[LDA] Mo2CB in R-3m, neutral B interstitial, 28-atom cell, from the pure elements: defect formation energy = 0.72 eV
[PBE] L12 CuPt₃ in Pm3̄m, cubic: density of states within about 0.4 eV of the Fermi level = 0.874 states/eV per atom, Drude plasma energy (mean over directions) = 6.280 eV, resistivity times mean free path, ρλ (mean over directions) = 7.114 10⁻¹⁶ Ω m², energy of mixing from Pt and Cu in the Fm-3m structure = -115.6 meV/atom
[LDA] AgBeGaS₃ in P1̄, triclinic, (1 0 0)-oriented surface, 4.9 Å thick layer: work function = 5.39 eV
[PBEsol] Co₂Pd, (001) film, ≈12-Å-thick layer, film plane {110} in the underlying cubic frame: density of states within about 0.2 eV of the Fermi level = 1.147 states/eV per atom, spin polarisation near the Fermi level = -74.46 %, largest spin moment on one atom = 1.968 μB
[MACE-MPA-0 (machine-learned potential)] Ge3SSeTe in Cm (remark: without LO-TO splitting): top optical phonon = 234 cm⁻¹
[HSE06@PBE] zinc blende GaN, (1 1 0)-oriented surface, 6.4 Å thick layer: computed smallest direct gap = 2.901 eV [lab value: bulk GaN (zinc blende, F-43m): band gap = 3.28 eV (direct)]
[PBE] Se₅Te in C2, monoclinic: volume = 29.4 Å³ per atom
[PBEsol] O₆Pb₂TiZr in P4mm, tetragonal: lattice constant a = 5.634 Å, lattice constant c = 4.265 Å
[PBE] NbZn₃, (111) film, thickness of about 9 Å, with substitution of the outermost Zn by Ag: mean distance to the nearest neighbour = 2.721 Å, height between the outermost atoms = 7.404 Å, distance from a replaced site to the nearest atom of the rest of the film = 2.816 Å
[r2SCAN+D3(BJ)] alpha-HgI2 in P42/nmc: volume = 40.9 Å³ per atom [lab value: volume = 39.46 Å³/atom (diffraction)]
[LAK] Cd3SeTe2 in Imm2, (010) surface, 13.5 Å film (remark: doubtful: it includes the strain energy of another functional's geometry): surface energy = 0.28 J/m²
[SCAN] Al₄AsP₃ in P4̄3m, cubic, Va_Al⁰ defect, 32-atom host supercell: computed widest gap near the Fermi level = 0.821 eV, computed gap between filled and empty levels = 0.292 eV